First-principles data

[PBE] Ti4Ta3Os7 (P4/mmm): V/N = 15.4 Å^3/atom
[r²SCAN+rVV10] TlSe-type TlInTe2: shear modulus G = 16 GPa, elastic modulus = 40 GPa
[r²SCAN+U] CsVF3 (R-3m): E_f = -3.04 eV atom⁻¹
[r2SCAN] K3Ra2BaSb3 (Imm2): ρ = 4.08 g/cm^3, energy of cohesion = 2.62 eV atom⁻¹
[PBE] KMnBr2Cl2 (R3): E_f = -1.20 eV atom⁻¹
[r2SCAN] Ir3Ge7 (Im-3m), ISPIN = 1: E_f = -0.23 eV atom⁻¹
[PBE force theorem] YMnGa (P-62m), transition: Néel: θ_CW (magnetic force theorem) = -495 K
[r²SCAN+U] LaGdCoAlO6 (P-1): calculated E_g^dir = 2.71 eV
[r²SCAN+rVV10] CoS2 (Pa-3): V/N = 13.9 Å^3/atom; vs experiment: volume 14.16 Å³/atom (295 K, diffraction)
[PBE] Sc2Zn3Al (R-3m): V/N = 17.2 Å^3/atom
[r2SCAN] ZrTiSe2 (P2_1/m): largest atom-resolved magnetic moment = 0.73 Bohr magnetons, magnetisation μ_0M = 0.00 T, absolute DOS spin polarization at E_F = 0.0 %, energy of the lowest non-ferromagnetic order relative to the ferromagnetic state = -2 meV per magnetic atom
[r2SCAN] full-Heusler Ni2ZrGa: incompressibility = 167 GPa
[r²SCAN+U] NaMnCrBr6 (R3): ρ = 4.15 g/cm^3, ΔE vs. competing phases = 101 meV/atom
[PBE] OsAl2 (P6_422): E_f = -0.53 eV atom⁻¹
[r²SCAN+U] Bi2CoO6 (P4_2/mnm): largest atom-resolved magnetic moment = 2.61 Bohr magnetons, magnetisation μ_0M = 0.00 T, absolute DOS spin polarization at E_F = 0.0 %, energy of the lowest non-ferromagnetic order relative to the ferromagnetic state = -8 meV per magnetic atom
[r²SCAN+rVV10] BAsTe3 (Pc): calculated energy gap = 1.53 eV
[r2SCAN] KTaF6 (P4_2/mcm): magnetization M = 0.00 μB per atom
[r²SCAN+U] ZnMnO2 (Cm): calculated energy gap = 0.96 eV
[r2SCAN] La3V2N6 (I4/mmm), ISPIN = 1: incompressibility = 163 GPa
[r2SCAN] BaZnPH (P4/nmm): E_f = -0.78 eV atom⁻¹
[PBE] Pb2O(SeO4) (C2/m): calculated energy gap = 2.43 eV
[r2SCAN] Li2CaTe2 (P-3m1): calculated energy gap = 2.81 eV
[r²SCAN+U] Li5Fe3O8 (C2): E_f = -1.86 eV atom⁻¹
[r2SCAN] RhPdPb (Pnma): E_f = -0.13 eV atom⁻¹